formula & space group & method & result & experiment \\
\hline
SrBe$_3$O$_4$ & #182 & r²SCANh & E$_f$ -3.00 eV/atom & - \\
NiMnO$_2$(OH) & #36 & r²SCAN+U & calculated E$_{gap}$ 2.20 eV & - \\
Fe$_2$SbO$_6$ & #12 & r2SCAN & maximum local moment m$_{max}$ 3.50 Bohr magnetons; spontaneous magnetization 0.00 T; magnitude of the spin polarization at the Fermi level 0.0 %; energy of the lowest non-ferromagnetic order relative to the ferromagnetic state -55 meV per magnetic atom & - \\
Li$_2$Si$_2$O$_5$ & #20 & r²SCAN, static, by perturbation theory & powder d$_{eff}$ in the static limit 0.03 pm/V; max. static d$_{eff}$ (all polarizations parallel) 0.04 pm/V & - \\
Sr$_2$CoAlO$_5$ & #9 & r2SCAN & maximum local moment m$_{max}$ 2.73 Bohr magnetons; spontaneous magnetization 0.00 T; energy of the lowest non-ferromagnetic order relative to the ferromagnetic state -101.2 meV per magnetic atom & - \\
SnO & #64 & optB86b-vdW & E$_f$ -1.29 eV/atom & SnO (P4/nmm): formation enthalpy = -68.4 kcal/mol (single crystal, 298 K) \\
WMo$_2$Si$_6$ & #139 & r2SCAN & magnetic moment per atom 0.00 μ_B/atom & - \\
CaSnS$_2$ & #59 & vdW-DF-cx & magnetic moment per atom 0.00 μ_B/atom & - \\
PbBiTh$_4$N$_4$ & #123 & r²SCAN+rVV10 & E$_f$ -1.66 eV/atom & - \\
Hf$_3$Ni$_2$Be$_7$ & #166 & r2SCAN & crystallographic density D$_x$ 8.36 g/cc; formation energy with respect to competing phases 96 meV/atom; energy of cohesion 4.83 eV/atom; electronic density of states at the Fermi level N(E$_F$) 0.61 per eV per atom & - \\
Mg$_2$FeH$_6$ & #164 & r2SCAN & E$_f$ -0.19 eV/atom & Mg0.66667Fe0.33333H2 (alloy, Fm-3m): formation enthalpy = -77.4 kJ/mol \\
Ba2ScIrO6 & Fm-3m & PBE & calculated E$_{gap}$ 0.00 eV & - \\